First-principles data

formula	space group	case	method	remark	result	measured
trigonal BaTiAs₂O₈	P-3	-	DFT-PBEsol	-	average volume per atom 14.4 Å^3/atom	-
Nb6PdGa	P-3	-	SCAN+rVV10	doubtful: it includes the strain energy of another functional's geometry	ΔHf -0.26 eV/atom	-
AuScO2	R-3m	-	DFT-HSE06	-	average volume per atom 13.8 Å^3/atom	-
tetragonal Fe₂VCSn	P4/mmm	-	DFT-PBEsol	not the ground state; without LO-TO splitting	highest optical phonon frequency at Γ 660 cm^-1	-
monoclinic Cu₂ZnSiS₂Te₂	C2	-	DFT-r2SCAN	-	ΔHf -0.42 eV/atom	-
L12 MnPt₃	Pm-3m	-	SCAN+rVV10	-	average volume per atom 14.4 Å^3/atom	volume 14.80 Å³/atom (diffraction)
Ta2TiWCo8	P-4m2	at 2 GPa	LAK	-	calculated electronic band gap 0.00 eV	-
orthorhombic Pb₂MgZnS₄	Pmm2	-	DFT-PBEsol	-	min. optical phonon freq. at Γ (imag. as negative) -131.3 cm^-1	-
rhombohedral Cs₂LuScTe₄	R-3m	-	HSEsol	-	calculated electronic band gap 1.62 eV	-
hexagonal ordered InSb₀.₅As₀.₅	P-6m2	-	DFT-PBEsol	-	average volume per atom 25.1 Å^3/atom	-
monoclinic Si₃TeO₈	C2	-	MACE-MPA-0 (machine-learned potential)	-	min. optical phonon freq. at Γ (imag. as negative) 86.43 cm^-1	-
tetragonal Cu₂Ge	P4/nmm	-	TM	-	electronic density of states near the Fermi level (within about 0.2 eV) 0.346 states/eV per atom	-
tetragonal SeO₃	P-42₁c	at 6 GPa	r2SCAN+D3(BJ)	-	volume strain εV -16.77 %	-
monoclinic C₈H₁₀N₂	P2₁/c	at 8 GPa	DFT-r2SCAN	doubtful	conduction-band effective mass 1.29 mₑ	-
monoclinic MnV₂S₂Se₂	C2/m	spins up-up-down	DFT-HSE06	-	calculated electronic band gap 0.00 eV	-
PtNb2Se6	C2/m	-1.6% biaxial strain in the (010) plane	rev-vdW-DF2	-	electronic density of states near the Fermi level (within about 0.2 eV) 0.211 states/eV per atom; elastic strain energy 4.154 meV/atom; average of the two in-plane principal stresses (tension taken as positive) -1.838 GPa	-